Computed values

We ran PBEsol on Ca2Au2Pb in P4/mbm and found that its electronic density of states near the Fermi level (within about 0.4 eV) is 0.456 states/eV per atom. When BrCsIRb in I4/mmm is calculated with PBE+D4, the orientationally averaged effective hole mass (harmonic average) is 1.215 m_0, the polycrystalline shear modulus in the Voigt-Reuss-Hill approximation is 7.09 GPa, the VRH Young's modulus is 18.13 GPa, the maximum phonon frequency at Γ (simulation cell) is 82.84 1/cm, the mixing enthalpy with respect to P4/mmm Cs2BrI and P4/mmm Rb2BrI is 8.066 meV atom⁻¹ and the VRH Poisson's ratio is 0.278. We ran MACE-MPA-0 (machine-learned potential) on a neutral Al vacancy in hcp Al in P63/mmc (48-atom cell, from the pure elements) and found that its energy of formation is 0.63 eV. As measured, Al (Fm-3m) has a vacancy formation energy of 0.7 eV (approximate value). We ran HSE06 on the (110) BiI4Li surface in Imma (6.3 Å film) (remark: doubtful: differences from other cells or methods may come from unequal k-meshes, smearings or other settings) and found that its computed minimum direct energy gap is 3.030 eV. When the (10-10) CN2Ti3 surface in P-3m1 (5.2 Å film) is calculated with PBEsol, the specific surface energy is 3.38 J/m^2. When NbS2Se6W3 in P1 is calculated with r²SCAN (remark: doubtful), the electronic density of states near the Fermi level (within about 0.4 eV) is 0.257 states/eV per atom. When N-site Si (Si_N) (next to 4 In and 2 Sc) in InN3Sc2 in I4/mmm (1 in 15) is calculated with PBEsol (remark: doubtful: it includes the strain energy of another functional's geometry), the substitution energy is 5.58 eV. We ran PBEsol on F4MgNi in Cmmm and found that its net magnetic moment μ is 0.33 μ_B/atom. When the (0001) surface of alpha-quartz SiO2 in P3121 (7.4 Å film) is calculated with PBE, the specific surface energy is 2.17 J/m^2. Experiment gives SiO2 (quartz, P3121) a mean surface energy of 0.78 J/m² (powder). We ran PBEsol on the (001) SiSn surface in Pmma (18.1 Å film, hydrogen-capped) and found that its film thickness t between the outermost non-hydrogen atom centers is 16.26 angstrom and its minimum pair distance r_min (H atoms omitted) is 2.433 angstrom. We ran PBE on the (0001) Cd2P2Sr surface in P-3m1 (14.6 Å film) and found that its average nearest-neighbor distance is 2.727 angstrom, its slab thickness between the outermost nuclei is 12.34 angstrom and its shortest interatomic distance d_min is 2.591 angstrom. We ran PET-OMat-S (machine-learned potential) on Si-site B (B_Si) (site 1 of 15) in GeSi15 in P3m1 (1 in 45) and found that its substitution energy is 0.65 eV. We ran PBEsol on neutral Li in an interstitial position (Li_i) in Al2AsP in R3m (28-atom cell, from the pure elements) and found that its energy of formation is 0.20 eV. We ran LDA on Zr substituting for Na (next to 4 Al, 4 Ge, 4 Na and 1 Si) in Na2Al2SiGe in P4mm (1 in 8) and found that its electronic density of states near the Fermi level (within about 0.4 eV) is 0.309 states/eV per atom. When neutral Cu in an interstitial position (Cu_i) in 1T-PtSSe (27-atom cell, from the pure elements) is calculated with vdW-DF2 (remark: doubtful: it includes the strain energy of another functional's geometry), the energy of formation is 2.82 eV. We ran PBE+D3(BJ) on the (110) CGeSi2 surface in Pmn21 (9.2 Å film) and found that its workfunction is 4.29 eV. When Al3GaIn2Sb6 in C2 is calculated with r²SCAN (remark: doubtful: it includes the strain energy of another functional's geometry), the ΔEf is -0.24 eV per atom. When the (11-20) surface of Cd2SeTe in P3m1 (8.9 Å film) is calculated with PBEsol, the average nearest-neighbor distance is 2.642 angstrom, the slab thickness between the outermost nuclei is 7.463 angstrom and the shortest interatomic distance d_min is 2.571 angstrom. We ran LDA on a neutral Nb vacancy (site 4 of 4) in Ta2Nb4C3 in Cm (27-atom cell, from the pure elements) and found that its energy of formation is 5.14 eV. We ran rVV10 on a 2D form of Bi3SbTe6 in Cm (2 layers) and found that its effective mass of electrons is 0.08 m_0. When GeNiRuSi in P21 is calculated with PET-OMat-S (machine-learned potential) (remark: without LO-TO splitting), the highest optical phonon frequency at Γ is 358 1/cm. We ran PBEsol on Pd-site Au (Au_Pd) (8-fold site) in Pd2Sb2SrZr in R3m (7.14% Au) and found that its lattice parameter a is 4.548 angstrom, its lattice parameter c is 23.95 angstrom, its average of the 8 shortest interatomic distances from the doping site is 2.861 angstrom and its change in average atomic volume is 0.729 %. We ran GFN1-xTB (tight binding) on TaMo3S5Se3 in Pm and found that its electronic density of states near the Fermi level (within about 0.4 eV) is 0.286 states/eV per atom, its polycrystalline shear modulus in the Voigt-Reuss-Hill approximation is 25.82 GPa and its VRH Young's modulus is 66.73 GPa. When the (001) α-PtTi surface (19.3 Å film) is calculated with PBE (remark: doubtful: it includes the strain energy of another functional's geometry), the specific surface energy is 1.74 J/m^2. We ran PBE+D3(BJ) on a sheet of SnPt2S6 in P-31m (1 layer) and found that its E_vac − E_CBM is 4.41 eV. When the (100) t-HfO2 surface (9.0 Å film) is calculated with HSEsol, the computed minimum direct energy gap is 4.702 eV. Experiment gives bulk HfO2 (monoclinic, P21/c) a smallest direct gap of 5.61 eV (powder, 300 K, diffuse reflectance). We ran PET-MAD-S 1.6 (machine-learned potential) on Mo4Nb3 in C2/m and found that its bulk elastic modulus is 154 GPa. We ran SevenNet-l3i5 (machine-learned potential) on Ge3Si3N8 in Pm and found that its mean atomic volume is 11.6 Å^3/atom. We ran PBEsol on Br2Cl3Cs2IPb2 in Fmmm and found that its mean atomic volume is 39.2 Å^3/atom. We ran HSE06 on a neutral In vacancy in a sheet of InS (36-atom cell) and found that its E_vac − E_CBM is 6.22 eV. When Mg substituting for Li in NiCu2Li in P4/mmm (1 in 8) is calculated with LDA, the lattice parameter a is 3.505 angstrom, the lattice parameter c is 3.481 angstrom, the average of the 12 shortest interatomic distances from the doping site is 2.515 angstrom and the change in average atomic volume is 1.520 %. When the (110) GaInP2 surface in Pmn21 (10.7 Å film) is calculated with PBE+D3(BJ), the computed energy gap is 1.21 eV. When bulk Ga0.5In0.5P (alloy, F-43m) is measured, the band gap is 1.92 eV (298 K, totally disordered alloy, near 1:1 Ga:In).